Compound; Space group; Case; Theory; Result; expt.
CdZnSi2P4; I-4; -; HSE; "calculated direct gap Eg^dir 2.13 eV; calculated Eg (with SOC) 2.12 eV"; -
Sm2C2Te; C2/c; -; r²SCAN; cell volume per atom 21.6 Å3/atom; -
Hf2CoCuGe2; Pmc21; -; r²SCAN; "shear elastic modulus 86 GPa; Young's modulus 217 GPa"; -
KBiO2; C2/c; gap: HSE06, wavelength: 589, thickness: 500; r²SCAN; calculated EP at the smallest direct gap 0.00 eV; -
Bi2InO4F; C2/m; -; r²SCAN; net spin moment 0.00 μB per atom; -
Ag3AsSe4; I-42m; -; r²SCAN; cell volume per atom 26.1 Å3/atom; -
K3NaSn3Se8; P4/nbm; -; r²SCAN; calculated band gap Eg 1.91 eV; K3NaSn3Se8 (tetragonal): band gap = 2.2 eV
VPd5; Cmmm; (010) surface; r²SCAN; non-dissociative H2O adsorption energy with the r2SCAN functional -0.34 eV; -
NaGdO2; R-3m; -; an estimate of Ce³⁺'s light (PBEsol ΔSCF and a learned potential's force constants, scaled to measurement); estimated Ce³⁺ 5d–4f photoluminescence (PL) energy 2.66 eV; -
alpha-GaN; -; -; HISS; "band gap calculated with HISS 4.05 eV; calculated HISS minimum direct gap minus fundamental gap 0.00 eV"; band gap = 3.44 eV (direct)
La16WMo7O48; Cm; -; HSE; net spin moment 0.00 μB per atom; -
LiSc7Hf40; P-62m; NM calculation; r²SCAN; formation energy per atom 0.02 eV per atom; -
NbGa3; I4/mmm; neutral Ga vacancy defect; r2SCAN with the RPA's correction; RPA-corrected E_vac (most electronegative element) 0.90 eV; -
NiPtO2; R-3m; (11-20) surface; r²SCAN; surface energy per unit area 1.35 J m⁻²; -
LiPuBi; P63/mmc; -; r²SCAN; cell volume per atom 25.2 Å3/atom; -
Ca3Cu2O5; Immm; -; r2SCAN+rVV10; "elongation of the Wulff shape 1; flatness of the Wulff polyhedron 1.128; largest {hkl} Wulff area fraction 33 %; Wulff-averaged surface energy 1.29 J m⁻²; formation energy of a 5 nm nanoparticle -2.177 eV per atom; particle sphericity from the Wulff construction 0.90"; -
Sc3CoIn2; P4/mmm; neutral Sc vacancy; r²SCAN; ΔM_tot per vacancy -1.69 μB; -
BiZrO4; P-1; -; HSE; calculated band gap Eg 2.11 eV; -
LiCoN; Pnma; (100) surface; r²SCAN; surface energy per unit area 0.79 J m⁻²; -
Mn24Si8O32ClF15; P1; -; r2SCAN+U; cell volume per atom 12.2 Å3/atom; -
La2Ni9Al; Cmmm; -; r²SCAN; formation energy of the most stable exchange antisite pair 0.05 eV; -
AcSiSe3; P21/c; -; r²SCAN; high-frequency dielectric constant ε∞ (r2SCAN) 6.34; -
Sr24Sn3CO32; Pm-3m; -; r2SCANh; "calculated Eg (with SOC) 2.45 eV; density 4.88 g/cm³; energy above the convex hull of competing phases 231 meV/atom"; -
YTl2; Cmmm; (131) surface; r²SCAN; work function φ 3.77 eV; -